compound; symmetry; theory; average volume per atom [Å³ per atom]; expt.
Os1 Sb2; Pnnm; DFT-PBE; 22.0; volume 21.26 Å³/atom (diffraction)